{"formula": "trigonal Ga6Al2Se5S3", "sg": "P3m1, no. 156", "case": "-1.5% isotropic strain within the (0001) plane", "xc": "HSE06+D3", "average volume per atom [Å³ per atom]": 23.4}
{"formula": "NiAs-type IrSn", "sg": "P63/mmc", "xc": "DFT-LDA", "average volume per atom [Å³ per atom]": 19.0, "measured": "volume 19.05 Å³/atom (diffraction)"}
{"formula": "trigonal barium tetragermanate", "sg": "P321, no. 150", "xc": "rigid-ion Morse (force field)", "average volume per atom [Å³ per atom]": 14.0, "measured": "BaGe4O9 (P3): volume 13.17 Å³/atom (diffraction)"}
{"formula": "hexagonal Cr4Al23", "sg": "P6_3/mmc, no. 194", "xc": "r2SCAN meta-GGA", "average volume per atom [Å³ per atom]": 15.2}
{"formula": "monoclinic copper germanium selenide", "sg": "Cc, no. 9", "case": "+0.5% [100] uniaxial strain", "xc": "DFT (PBEsol)", "average volume per atom [Å³ per atom]": 21.3, "measured": "unstrained Cu2GeSe3 (Cc): volume 21.48 Å³/atom (293 K, diffraction)"}
{"formula": "BeGeN2", "sg": "I-42d", "xc": "HSE06 hybrid DFT", "average volume per atom [Å³ per atom]": 9.1}
{"formula": "monoclinic PdHF6", "sg": "C2/m, no. 12", "xc": "rev-vdW-DF2", "average volume per atom [Å³ per atom]": 12.3}
{"formula": "orthorhombic Cd2LaRh", "sg": "Cmcm, no. 63", "xc": "DFT (PBEsol)", "average volume per atom [Å³ per atom]": 21.8}
{"formula": "rhombohedral Pt2AgSn4", "sg": "R-3m, no. 166", "xc": "OFR2", "average volume per atom [Å³ per atom]": 21.8}
{"formula": "BaSrCa2As2O", "sg": "I4mm", "xc": "MACE-MPA-0+D3(BJ) (machine-learned potential)", "average volume per atom [Å³ per atom]": 25.2}
{"formula": "cubic antiperovskite Ca3GeO", "sg": "Pm-3m", "xc": "DFT (PBEsol)", "average volume per atom [Å³ per atom]": 20.5, "measured": "volume 21.14 Å³/atom (diffraction)"}
{"formula": "TaCr3Al2C2", "sg": "P3m1", "xc": "AM05", "average volume per atom [Å³ per atom]": 11.7}
{"formula": "MgIn2P2", "sg": "P63/mmc", "xc": "AM05", "average volume per atom [Å³ per atom]": 22.9}
{"formula": "trigonal NiSb4Te7", "sg": "P-3m1, no. 164", "case": "pressurized to 2 GPa", "xc": "optPBE-vdW", "average volume per atom [Å³ per atom]": 29.6}
{"formula": "TaCr8", "sg": "I4/mmm", "xc": "PET-OMat-S (machine-learned potential)", "average volume per atom [Å³ per atom]": 12.3}
{"formula": "cubic TiGa7", "sg": "Fm-3m, no. 225", "case": "-0.5% isotropic strain within the (001) plane", "xc": "r2SCAN meta-GGA", "average volume per atom [Å³ per atom]": 16.5}